* Sn2GeSi [R3m], under an applied pressure of 1.5 GPa: GGA-PBEsol lattice constant a 4.244 Å, cell parameter along the c axis 20.76 Å, density ρ 5.203 g/cm³, average nearest-neighbour interatomic distance 2.490 Å, distance from silicon to the closest atom in its first coordination shell 2.381 Å, maximum distance from Si to its first-shell neighbors 2.589 Å
* dicalcium germanide [P6_3/mmc]: GGA-PBEsol lattice constant a 5.063 Å, cell parameter along the c axis 6.918 Å, density ρ 3.304 g/cm³, average nearest-neighbour interatomic distance 3.081 Å
* AuSbTe2 [R-3m]: GGA-PBE lattice constant a 4.303 Å, cell parameter along the c axis 20.80 Å, density ρ 8.571 g/cm³, average nearest-neighbour interatomic distance 2.991 Å
* D022 vanadium trialuminide [I4/mmm]: GGA-PBE lattice constant a 3.768 Å, cell parameter along the c axis 8.313 Å, density ρ 3.712 g/cm³, average nearest-neighbour interatomic distance 2.664 Å; vs measured: a = 3.78, c = 8.321 Å (diffraction)
* FeCoB2 [P21/m], +0.75% uniaxial strain along [010]: GGA-PBE lattice constant a 3.952 Å, unit-cell parameter b 3.031 Å, cell parameter along the c axis 5.254 Å, density ρ 7.197 g/cm³, average nearest-neighbour interatomic distance 1.960 Å, distance from boron to the closest atom in its first coordination shell 1.817 Å
* NiAgCu2In2 [P-6m2], at 1.5 GPa: GGA-PBE lattice constant a 4.512 Å, cell parameter along the c axis 5.463 Å, density ρ 9.020 g/cm³, average nearest-neighbour interatomic distance 2.602 Å, distance from copper to the closest atom in its first coordination shell 2.596 Å, maximum distance from Cu to its first-shell neighbors 2.974 Å
* YMo2Fe10 [Immm]: GGA-PBE lattice constant a 4.719 Å, unit-cell parameter b 8.512 Å, cell parameter along the c axis 8.574 Å
* GaAl2Sb3 [Imm2], ε_[010] = +2.25%, uniaxial: GGA-PBEsol lattice constant a 4.351 Å, unit-cell parameter b 13.34 Å, cell parameter along the c axis 6.076 Å, density ρ 4.603 g/cm³, average nearest-neighbour interatomic distance 2.664 Å, distance from aluminum to the closest atom in its first coordination shell 2.669 Å
* Dy4Fe7P2 [Pbam]: GGA-PBE lattice constant a 6.909 Å, unit-cell parameter b 17.36 Å, cell parameter along the c axis 3.630 Å
* Mo2Ru2CN3 [P3m1], under an applied pressure of 12 GPa: r2SCAN meta-GGA lattice constant a 2.861 Å, cell parameter along the c axis 11.21 Å, density ρ 9.360 g/cm³, average nearest-neighbour interatomic distance 2.041 Å, distance from carbon to the closest atom in its first coordination shell 2.036 Å, maximum distance from C to its first-shell neighbors 2.240 Å
* W4Se5Te3 [P3m1], -1% uniaxial strain along [1-100]: PBE+D3(BJ) lattice constant a 3.330 Å, cell parameter along the c axis 26.32 Å, density ρ 9.885 g/cm³, average nearest-neighbour interatomic distance 2.591 Å, distance from tellurium to the closest atom in its first coordination shell 2.694 Å, maximum distance from Te to its first-shell neighbors 2.708 Å
* Ge2Ga2Te5 [P-3m1], +3% biaxial strain parallel to (0001): rev-vdW-DF2 lattice constant a 4.245 Å, cell parameter along the c axis 15.89 Å, density ρ 6.179 g/cm³, average nearest-neighbour interatomic distance 2.879 Å, distance from germanium to the closest atom in its first coordination shell 2.937 Å, maximum distance from Ge to its first-shell neighbors 2.996 Å
* NbW6 [Fmmm], -1% uniaxial strain along [001]: GGA-PBE lattice constant a 3.207 Å, unit-cell parameter b 4.540 Å, cell parameter along the c axis 31.39 Å, density ρ 17.38 g/cm³, average nearest-neighbour interatomic distance 2.740 Å, distance from tungsten to the closest atom in its first coordination shell 2.731 Å
* LaPdGa6 [P4/mmm], -1.2% biaxial strain parallel to (110): GGA-PBE lattice constant a 4.436 Å, cell parameter along the c axis 7.901 Å, density ρ 7.090 g/cm³, average nearest-neighbour interatomic distance 2.645 Å, distance from palladium to the closest atom in its first coordination shell 2.595 Å, maximum distance from Pd to its first-shell neighbors 2.595 Å; vs measured: unstrained LaPdGa6 (P4/mmm): a = 4.376, c = 7.923 Å (single crystal, single-crystal X-ray diffraction)
* Y4Pd4AlBi [P4/m]: GGA-PBE lattice constant a 7.596 Å, cell parameter along the c axis 3.883 Å, density ρ 7.539 g/cm³, average nearest-neighbour interatomic distance 2.852 Å, distance from yttrium to the closest atom in its first coordination shell 2.863 Å, maximum distance from Y to its first-shell neighbors 3.449 Å
* Pb9TiO11 [P4]: PBE+D3(BJ) lattice constant a 9.079 Å, cell parameter along the c axis 4.698 Å, density ρ 8.956 g/cm³, average nearest-neighbour interatomic distance 2.210 Å, distance from lead to the closest atom in its first coordination shell 2.314 Å, maximum distance from Pb to its first-shell neighbors 2.432 Å
* Sn3GeSi3 [Cm]: r2SCAN meta-GGA lattice constant a 13.83 Å, unit-cell parameter b 4.202 Å, cell parameter along the c axis 12.72 Å, density ρ 4.633 g/cm³, average nearest-neighbour interatomic distance 2.479 Å, cell angle beta (conventional cell) 95.76 deg
* VTiSi2 [Pmmm]: DFT-LDA lattice constant a 3.387 Å, unit-cell parameter b 3.746 Å, cell parameter along the c axis 4.114 Å, density ρ 4.930 g/cm³, average nearest-neighbour interatomic distance 2.525 Å
* Hf4N3 [I4/mmm], ε_[001] = +1.5%, uniaxial: GGA-PBEsol lattice constant a 4.472 Å, cell parameter along the c axis 9.167 Å, density ρ 13.69 g/cm³, average nearest-neighbour interatomic distance 2.212 Å, distance from hafnium to the closest atom in its first coordination shell 2.179 Å, maximum distance from Hf to its first-shell neighbors 2.292 Å
* Rb2V6O13 [C2/m]: PBE+U lattice constant a 15.91 Å, unit-cell parameter b 3.895 Å, cell parameter along the c axis 9.073 Å, cell angle beta (conventional cell) 100.4 deg
* P-aurous bromide, +0.8% biaxial strain parallel to (001): PBE+D3(BJ) lattice constant a 4.239 Å, cell parameter along the c axis 12.22 Å, density ρ 8.379 g/cm³, average nearest-neighbour interatomic distance 2.480 Å, distance from gold to the closest atom in its first coordination shell 2.480 Å, maximum distance from Au to its first-shell neighbors 2.480 Å; vs measured: unstrained AuBr (P42/ncm): a = 4.296, c = 12.146 Å (diffraction); unstrained AuBr (tetragonal): density = 8.2 g/cm³ (298 K)
* W3Re [Immm]: GGA-PBEsol lattice constant a 3.138 Å, unit-cell parameter b 4.437 Å, cell parameter along the c axis 8.875 Å, density ρ 19.82 g/cm³, average nearest-neighbour interatomic distance 2.704 Å, distance from rhenium to the closest atom in its first coordination shell 2.717 Å
* WMoO6 [P2_1/m], -0.75% biaxial strain parallel to (001): rev-vdW-DF2 lattice constant a 3.811 Å, unit-cell parameter b 3.710 Å, cell parameter along the c axis 14.38 Å, density ρ 6.136 g/cm³, average nearest-neighbour interatomic distance 1.786 Å, distance from oxygen to the closest atom in its first coordination shell 1.683 Å
* Sr2MnFeO6 [Fm-3m], under an applied pressure of 5 GPa: GGA-PBE lattice constant a 7.635 Å, density ρ 5.700 g/cm³, average nearest-neighbour interatomic distance 2.064 Å, distance from manganese to the closest atom in its first coordination shell 1.914 Å, maximum distance from Mn to its first-shell neighbors 1.914 Å, relative change in volume ΔV/V0 -3.043 %